Simulation summary

HSE06@PBE run on SnGeSi2O8 [Cmm2, no. 35], -3% uniaxial strain along [100] finished: computed energy gap = 4.18 eV
rev-vdW-DF2 run on WMo3Te8 [Imm2, no. 44], +1% biaxial strain in the (010) plane finished: longest Te bond length in the first coordination shell = 2.742 Å, strain along the (010) plane normal = -0.508 %
r²SCAN run on CrTaC2 [P4/mmm, no. 123] finished: total magnetic moment per atom = 0.62 μB per atom
PET-MAD-S 1.6 (machine-learned potential) run on antifluorite Rb2Se [Fm-3m] finished: lowest q = 0 optical phonon frequency ν_opt (minus sign if imaginary) = 75.87 cm-1
DFT-LDA run on ScIn3B3 [R3m, no. 160] finished: mean density of states in a window of roughly ±0.2 eV centred on EF = 0.399 states/eV per atom
PBEsol+D3(BJ) run on SnGeSb4Se8, free-standing 2D crystal (remark: doubtful) finished: ionisation energy = 5.34 eV
GGA-PBEsol run on TaWS3Se, free-standing 2D crystal, -1% uniaxial strain in its plane, at right angles to a shortest lattice vector (remark: doubtful) finished: work function = 5.64 eV
GGA-PBEsol run on gamma′-trinickel aluminide [Pm-3m, no. 221], at 16 GPa finished: cell parameter a = 3.440 Å, crystal density = 8.281 g/cm^3, mean nearest-neighbour (NN) spacing = 2.433 Å, minimum distance from Ni to its nearest neighbors = 2.433 Å, longest Ni bond length in the first coordination shell = 2.433 Å, ΔV/V = -6.550 %; vs measured: Ni3Al (Pm-3m) at ambient pressure: a = 3.57 Å (property table); Ni3Al (Pm-3m) at ambient pressure: density = 7.5 g/cm³